Calculated properties

## SnPbTe2 [P4/mmm], +1.5% strain along [100], no Poisson relaxation
GGA-PBEsol results
strain energy Es: 1.804 meV/atom
σ (uniaxial, tension positive): 1.190 GPa

## Sr2SeSO2 [Cc]
GGA-PBEsol results
electron effective mass m*: 0.73 mₑ

## gallium mononitride (GaN) [P6_3/mmc]
GGA-PBEsol results
remark: doubtful: it includes the strain energy of another functional's geometry
E − EWZ: 568.0 meV/atom

## FeSi-type ruthenium monosilicide [P2_13], ε_biax = +1.5% in the (110) plane, all other strains zero
PBE0@PBE results
remark: doubtful: the step to a band edge, which was taken from another method's bands, may not hold here
theoretical bandgap: 0.8 eV
experiment: unstrained RuSi (P213): band gap 0.26 eV (electrical transport)